Simulation summary

Task: estimate the MS2 result for a sheet of InGaSSe (-1% biaxial strain in its plane).
Answer: calculated energy band gap 1.75 eV

Task: estimate the PBE result for Au2BiSn (P-6m2).
Answer: DOS within ~0.2 eV of E_F 0.454 states/eV per atom

Q: What does r2SCAN give for CoAgAl2 (P4/mmm) (remark: doubtful)?
A: The avg. Fermi velocity v_F is 8.512 10⁵ m/s.

Q: What does LDA give for TaW2N3 (R32) ((0001)-plane biaxial strain: +2%)?
A: The DOS within ~0.2 eV of E_F is 0.480 states/eV per atom.

Q: What does PET-OMAD-S (machine-learned potential) give for TaNb4C5 (R-3m)?
A: The Hill-averaged shear modulus G_H is 138.6 GPa, the Young's modulus (Voigt–Reuss–Hill average) is 356.0 GPa, the stiffness matrix element C11 is 452.9 GPa, the stiffness matrix element C12 is 169.2 GPa, the stiffness matrix element C13 is 205.2 GPa and the stiffness matrix element C33 is 411.6 GPa.

Q: What does LDA give for SnGaSbS4 (I-4m2)?
A: The DOS within ~0.2 eV of E_F is 0.245 states/eV per atom.

Task: estimate the r2SCAN result for Y2CuO4 (I4/mmm).
Answer: DOS within ~0.2 eV of E_F 0.095 states/eV per atom

Task: estimate the PET-OMat-S+D3(BJ) (machine-learned potential) result for GaAl6PAs6 (Imm2) (+4.5% [010]/[100] shear strain).
Answer: E(ε) − E(0) 4.007 meV/atom and shearing stress 1.248 GPa

Task: estimate the optB88-vdW result for Bi2Te3 (R-3m).
Answer: mean atomic volume 35.6 Å³ per atom
Measurements on it find a volume of 33.87 Å³/atom (diffraction).

Q: What does PBE+rVV10L give for P2Se5 (Fdd2) (+1.2% biaxial strain in the (100) plane)?
A: The harmonic mean of the directional hole effective masses is 0.826 m0.

Task: estimate the HSE06 result for Mg3PAs (Cmme) (-1.2% uniaxial strain along [001]).
Answer: calculated minimum direct band gap 1.316 eV

Task: estimate the HSE06@PBE result for MgCdSn2O6 (R3) ((10-10)-plane biaxial strain: +1.5%).
Answer: calculated energy band gap 3.25 eV

Q: What does LDA give for ordered HgS0.5Te0.5 (R3m)?
A: The DOS within ~0.2 eV of E_F is 0.098 states/eV per atom, the Hill-averaged shear modulus G_H is 13.28 GPa, the Young's modulus (Voigt–Reuss–Hill average) is 36.77 GPa, the stiffness matrix element C11 is 75.43 GPa, the stiffness matrix element C12 is 41.44 GPa and the stiffness matrix element C13 is 39.07 GPa.

Q: What does WC give for Zr2FeNi3 (R-3m)?
A: The total magnetic moment per atom is 0.15 μB per atom.

Task: estimate the PET-OMAD-S (machine-learned potential) result for Hf4AlC3 (P63/mmc).
Answer: formation energy per atom -0.88 eV per atom

Q: What does PBE+D3(BJ) give for Y2Te2S (R-3m)?
A: The Hill-averaged shear modulus G_H is 22.16 GPa, the Young's modulus (Voigt–Reuss–Hill average) is 54.00 GPa, the stiffness matrix element C11 is 75.45 GPa, the stiffness matrix element C12 is 15.82 GPa and the stiffness matrix element C13 is 14.00 GPa.

Task: estimate the PBEsol result for zincblende GeC ((001)-plane biaxial strain: +3%).
Answer: mass density 5.697 g/cc, mean nearest-neighbor separation 2.002 Å, min. Ge–1NN distance 2.002 Å, longest Ge–X distance (X = first-shell neighbor) 2.002 Å and relative change in the (001) interplanar spacing -2.141 %

Q: What does PBEsol give for a sheet of Hf2ZrS2Se4 (+2% biaxial strain in its plane)?
A: The valence band maximum below the vacuum level is 5.89 eV.

Task: estimate the PBEsol result for RuAl2 (P4/mmm).
Answer: mass density 5.185 g/cc, mean nearest-neighbor separation 2.527 Å, cell parameter a 4.181 Å, c 2.840 Å and mean distance between the ruthenium site and the 10 closest atoms 2.590 Å
In experiments on RuAl2 (Fddd), the density is 6.206 g/cm³ (X-ray).

Q: What does PBE give for theta-Al2O3 (C2/m) (+2% biaxial strain in the (001) plane)?
A: The harmonic mean of the directional hole effective masses is 4.956 m0 and the average in-plane normal stress (+ tensile, − compressive) is 7.644 GPa.

Task: estimate the Vashishta (force field) result for alpha-quartz SiO2 (P3221) (+2% strain along [11-20], no Poisson relaxation).
Answer: E(ε) − E(0) 1.046 meV/atom and uniaxial stress σ (positive in tension) 1.294 GPa

Task: estimate the MACE-MPA-0 (machine-learned potential) result for Cd2AlNbS6 (R3) ((11-20)-plane biaxial strain: -0.75%).
Answer: mean atomic volume 21.1 Å³ per atom

Task: estimate the PBEsol result for BaSn2PAs (P4mm).
Answer: formation energy per atom -0.26 eV per atom

Task: estimate the LDA result for AgInSn (Cm).
Answer: mean atomic volume 23.3 Å³ per atom

Task: estimate the r2SCAN result for HfZr3N4 (C2/m) (+2.4% uniaxial strain along [010], other dimensions held).
Answer: DOS within ~0.2 eV of E_F 0.315 states/eV per atom, E(ε) − E(0) 9.427 meV/atom and uniaxial stress σ (positive in tension) 10.54 GPa

Q: What does optB88-vdW give for HfSiO4 (Cmmm) ((001)-plane biaxial strain: -3%)?
A: The E(ε) − E(0) is 28.30 meV/atom and the average in-plane normal stress (+ tensile, − compressive) is -15.29 GPa.

Task: estimate the PBE result for CaMg2Sb2 (P-3m1) (-0.5% [11-20] uniaxial strain).
Answer: static ε_r 17.5

Task: estimate the PBE result for C15 NaPt2 (remark: without LO-TO splitting).
Answer: highest optical phonon frequency at Γ 232 cm^-1

Task: estimate the PBE result for WO3 (Pm-3m) (remark: without LO-TO splitting).
Answer: highest optical phonon frequency at Γ 550 cm^-1

Task: estimate the PBE result for ordered Al0.75Ga0.25P (P-43m) ((111)-plane biaxial strain: +0.8%).
Answer: harmonic mean of the directional hole effective masses 0.311 m0, E(ε) − E(0) 1.423 meV/atom and average in-plane normal stress (+ tensile, − compressive) 1.451 GPa

Q: What does HSEsol give for KBiHf2O6 (Amm2) (pressurized to 10 GPa)?
A: The calculated minimum direct band gap is 5.353 eV.

Task: estimate the WC result for NbW2CN2 (Cm).
Answer: calculated energy band gap 0.00 eV